First-principles data

## In2AlN3 (P-3m1), -2.4% uniaxial strain along [0001]
DFT (PBEsol) results
longitudinal sound velocity v$_{l}$ (polycrystalline): 7.088 km s⁻¹
polycrystalline transverse sound velocity: 4.034 km s⁻¹
Debye temperature derived from elastic moduli: 600.3 K

## B3 zinc(II) oxide, -1% biaxial strain in the (111) plane
DFT (PBEsol) results
longitudinal sound velocity v$_{l}$ (polycrystalline): 5.930 km s⁻¹
polycrystalline transverse sound velocity: 2.545 km s⁻¹
Debye temperature derived from elastic moduli: 377.6 K
experiment: unstrained ZnO (P63mc): transverse speed of sound = 2.84 km/s (Voigt-Reuss-Hill average of measured elastic constants); unstrained ZnO (wurtzite, P63mc): Debye temperature = 416 K (extrapolated to 0 K); unstrained ZnO (zincite, P63mc): longitudinal speed of sound = 6.4 km/s

## alpha-LiAlO2 (R-3m), +1.6% biaxial strain in the (11-20) plane
DFT (PBEsol) results
longitudinal sound velocity v$_{l}$ (polycrystalline): 8.872 km s⁻¹
polycrystalline transverse sound velocity: 5.387 km s⁻¹
Debye temperature derived from elastic moduli: 875.6 K
experiment: unstrained LiAlO2 (phase not stated): Debye temperature = 676 K (calorimetric, low-temperature heat capacity)

## intermetallic Li$_{3}$Cu (Pm$\bar{3}$m, No. 221)
PET-OMat-S (machine-learned potential) results
longitudinal sound velocity v$_{l}$ (polycrystalline): 3.601 km s⁻¹
polycrystalline transverse sound velocity: 1.750 km s⁻¹
Debye temperature derived from elastic moduli: 237.1 K

## zinc-blende AlAs (F-43m), +2.25% uniaxial strain along [111]
DFT (PBEsol) results
longitudinal sound velocity v$_{l}$ (polycrystalline): 5.751 km s⁻¹
polycrystalline transverse sound velocity: 3.286 km s⁻¹
Debye temperature derived from elastic moduli: 381.2 K
experiment: unstrained AlAs (F-43m): longitudinal speed of sound = 5.7 km/s (approximate, derived from GaAs/AlAs superlattice line frequencies with elastic model, along growth axis, Raman folded acoustic phonons), Debye temperature = 416 K (single crystal)

## InAlN2 (R3m), -1.5% biaxial strain in the (0001) plane
DFT (PBEsol) results
longitudinal sound velocity v$_{l}$ (polycrystalline): 7.032 km s⁻¹
polycrystalline transverse sound velocity: 3.670 km s⁻¹
Debye temperature derived from elastic moduli: 525.1 K

## antifluorite lithium sulphide (Fm$\bar{3}$m, No. 225), +1.5% biaxial strain in the (110) plane
DFT (PBEsol) results
longitudinal sound velocity v$_{l}$ (polycrystalline): 7.042 km s⁻¹
polycrystalline transverse sound velocity: 4.432 km s⁻¹
Debye temperature derived from elastic moduli: 584.0 K

## ordered YSe$_{0.25}$S$_{0.75}$ (Pm$\bar{3}$m, No. 221)
DFT-LDA results
longitudinal sound velocity v$_{l}$ (polycrystalline): 5.584 km s⁻¹
polycrystalline transverse sound velocity: 2.922 km s⁻¹
Debye temperature derived from elastic moduli: 355.1 K

## Al$_{3}$BN$_{4}$ (P$\bar{4}$3m, No. 215)
DFT (PBEsol) results
longitudinal sound velocity v$_{l}$ (polycrystalline): 11.32 km s⁻¹
polycrystalline transverse sound velocity: 6.617 km s⁻¹
Debye temperature derived from elastic moduli: 1041 K

## Heusler ScCu$_{2}$Al, on the lattice of ScCu2Ga
PET-OMAD-S (machine-learned potential) results
longitudinal sound velocity v$_{l}$ (polycrystalline): 5.508 km s⁻¹
polycrystalline transverse sound velocity: 2.857 km s⁻¹
Debye temperature derived from elastic moduli: 393.3 K

## ordered BaSe$_{0.75}$S$_{0.25}$ (Pm$\bar{3}$m, No. 221)
DFT (PBEsol) results
longitudinal sound velocity v$_{l}$ (polycrystalline): 3.853 km s⁻¹
polycrystalline transverse sound velocity: 2.186 km s⁻¹
Debye temperature derived from elastic moduli: 222.4 K

## PbS (lead(II) sulfide) (Fm$\bar{3}$m, No. 225), on the lattice of PbSe
PET-OMAD-S (machine-learned potential) results
longitudinal sound velocity v$_{l}$ (polycrystalline): 3.075 km s⁻¹
polycrystalline transverse sound velocity: 1.759 km s⁻¹
Debye temperature derived from elastic moduli: 190.7 K
experiment: unstrained PbS (Fm-3m): longitudinal speed of sound = 3450 m/s (300 K, ultrasonic pulse-echo), transverse speed of sound = 1900 m/s (300 K, ultrasonic pulse-echo); unstrained PbS (cubic, Fm-3m): Debye temperature = 227 K (single crystal)

## alpha-germanium monotelluride (R3m, No. 160), +2% biaxial strain in the (0001) plane
DFT (PBEsol) results
longitudinal sound velocity v$_{l}$ (polycrystalline): 3.375 km s⁻¹
polycrystalline transverse sound velocity: 1.922 km s⁻¹
Debye temperature derived from elastic moduli: 212.5 K
experiment: unstrained GeTe (R3m): longitudinal speed of sound = 3437 m/s, transverse speed of sound = 1.8 km/s (polycrystal, resonant ultrasound spectroscopy); unstrained GeTe (trigonal, distorted NaCl, R3m): Debye temperature = 205 K (calorimetric, 3-D Debye fit to heat capacity, 50 K to room temperature)

## cubic ruthenium ditelluride
PET-OMAD-S (machine-learned potential) results
longitudinal sound velocity v$_{l}$ (polycrystalline): 4.754 km s⁻¹
polycrystalline transverse sound velocity: 2.780 km s⁻¹
Debye temperature derived from elastic moduli: 328.5 K

## rock-salt scandium arsenide, at 15 GPa
PET-OMAD-S (machine-learned potential) results
longitudinal sound velocity v$_{l}$ (polycrystalline): 6.419 km s⁻¹
polycrystalline transverse sound velocity: 3.375 km s⁻¹
Debye temperature derived from elastic moduli: 434.0 K

## ordered AlSb$_{0.75}$P$_{0.25}$ (P$\bar{4}$3m, No. 215)
DFT (PBEsol) results
longitudinal sound velocity v$_{l}$ (polycrystalline): 5.138 km s⁻¹
polycrystalline transverse sound velocity: 2.873 km s⁻¹
Debye temperature derived from elastic moduli: 318.7 K

## layered LiRhO2 (R-3m), +0.8% uniaxial strain along [11-20]
DFT (PBEsol) results
longitudinal sound velocity v$_{l}$ (polycrystalline): 5.596 km s⁻¹
polycrystalline transverse sound velocity: 2.843 km s⁻¹
Debye temperature derived from elastic moduli: 450.1 K

## magnesium indium carbide Mg$_{3}$InC (Pm$\bar{3}$m, No. 221)
PET-OMat-S (machine-learned potential) results
longitudinal sound velocity v$_{l}$ (polycrystalline): 5.479 km s⁻¹
polycrystalline transverse sound velocity: 3.133 km s⁻¹
Debye temperature derived from elastic moduli: 393.9 K

## B1 calcium sulphide, at 4 GPa
PET-OMAD-S (machine-learned potential) results
longitudinal sound velocity v$_{l}$ (polycrystalline): 6.978 km s⁻¹
polycrystalline transverse sound velocity: 4.029 km s⁻¹
Debye temperature derived from elastic moduli: 482.5 K

## B20 cobalt monosilicide (P2$_{1}$3, No. 198), at 1.5 GPa
DFT (PBEsol) results
longitudinal sound velocity v$_{l}$ (polycrystalline): 7.840 km s⁻¹
polycrystalline transverse sound velocity: 4.358 km s⁻¹
Debye temperature derived from elastic moduli: 660.2 K
experiment: CoSi (P213) at ambient pressure: Debye temperature = 625 K (single crystal, from elastic constants, from measured low-temperature elastic constants)

## zinc-blende mercuric sulfide
DFT (PBEsol) results
longitudinal sound velocity v$_{l}$ (polycrystalline): 3.280 km s⁻¹
polycrystalline transverse sound velocity: 1.447 km s⁻¹
Debye temperature derived from elastic moduli: 165.2 K
experiment: HgS (cinnabar, P3121): longitudinal speed of sound = 2.4 km/s, transverse speed of sound = 1.27 km/s; HgS (phase not stated): Debye temperature = 152 K (calorimetric, extrapolated to 0 K)

## B4AsN3 (P-43m)
DFT (PBEsol) results
longitudinal sound velocity v$_{l}$ (polycrystalline): 11.62 km s⁻¹
polycrystalline transverse sound velocity: 7.393 km s⁻¹
Debye temperature derived from elastic moduli: 1226 K

## rock-salt rubidium chloride (Fm$\bar{3}$m, No. 225)
DFT-LDA results
longitudinal sound velocity v$_{l}$ (polycrystalline): 3.367 km s⁻¹
polycrystalline transverse sound velocity: 1.780 km s⁻¹
Debye temperature derived from elastic moduli: 185.5 K
experiment: longitudinal speed of sound = 3.056 km/s (rock salt, 295 K, Hill average from single-crystal stiffnesses, ultrasonic pulse), transverse speed of sound = 1.65 km/s (rock salt, 300 K, Hill average of single-crystal elastic constants, resonance), Debye temperature = 161.5 K (rock salt, from elastic constants)

## ordered Mo$_{0.75}$W$_{0.25}$ (Fm$\bar{3}$m, No. 225)
DFT (PBEsol) results
longitudinal sound velocity v$_{l}$ (polycrystalline): 6.102 km s⁻¹
polycrystalline transverse sound velocity: 3.260 km s⁻¹
Debye temperature derived from elastic moduli: 435.4 K

## B3P2N (Imm2)
PET-OMAD-S (machine-learned potential) results
longitudinal sound velocity v$_{l}$ (polycrystalline): 11.61 km s⁻¹
polycrystalline transverse sound velocity: 7.287 km s⁻¹
Debye temperature derived from elastic moduli: 1127 K

## intermetallic TaTiRh$_{6}$ (Fm$\bar{3}$m, No. 225)
DFT-LDA results
longitudinal sound velocity v$_{l}$ (polycrystalline): 6.339 km s⁻¹
polycrystalline transverse sound velocity: 3.603 km s⁻¹
Debye temperature derived from elastic moduli: 498.0 K

## L12 Pd$_{3}$Sn
PET-OMAD-S (machine-learned potential) results
longitudinal sound velocity v$_{l}$ (polycrystalline): 4.678 km s⁻¹
polycrystalline transverse sound velocity: 2.340 km s⁻¹
Debye temperature derived from elastic moduli: 312.3 K

## cubic zirconium monocarbide, at 4 GPa
PET-OMAD-S (machine-learned potential) results
longitudinal sound velocity v$_{l}$ (polycrystalline): 7.838 km s⁻¹
polycrystalline transverse sound velocity: 4.583 km s⁻¹
Debye temperature derived from elastic moduli: 652.0 K
experiment: ZrC (Fm-3m) at ambient pressure: longitudinal speed of sound = 8.24 km/s (298 K); ZrC (NaCl type, Fm-3m) at ambient pressure: Debye temperature = 690 K (from elastic constants)

## Rb3KI4 (Pm-3m)
DFT (PBE) results
longitudinal sound velocity v$_{l}$ (polycrystalline): 2.237 km s⁻¹
polycrystalline transverse sound velocity: 1.244 km s⁻¹
Debye temperature derived from elastic moduli: 110.9 K

## FeSi-type ruthenium monosilicide (P2$_{1}$3, No. 198)
PET-OMAD-S (machine-learned potential) results
longitudinal sound velocity v$_{l}$ (polycrystalline): 6.240 km s⁻¹
polycrystalline transverse sound velocity: 3.301 km s⁻¹
Debye temperature derived from elastic moduli: 468.6 K

## body-centered cubic niobium metal
DFT (PBEsol) results
longitudinal sound velocity v$_{l}$ (polycrystalline): 5.078 km s⁻¹
polycrystalline transverse sound velocity: 1.917 km s⁻¹
Debye temperature derived from elastic moduli: 249.6 K
experiment: longitudinal speed of sound = 5068 m/s, or 5.068 km/s (293 K), transverse speed of sound = 2.149 km/s (cubic, 0 K), Debye temperature = 275 K (compiled low-temperature limit)

## zirconium platinum silicide ZrPtSi (F$\bar{4}$3m, No. 216)
PET-OMAD-S (machine-learned potential) results
longitudinal sound velocity v$_{l}$ (polycrystalline): 4.998 km s⁻¹
polycrystalline transverse sound velocity: 2.511 km s⁻¹
Debye temperature derived from elastic moduli: 316.0 K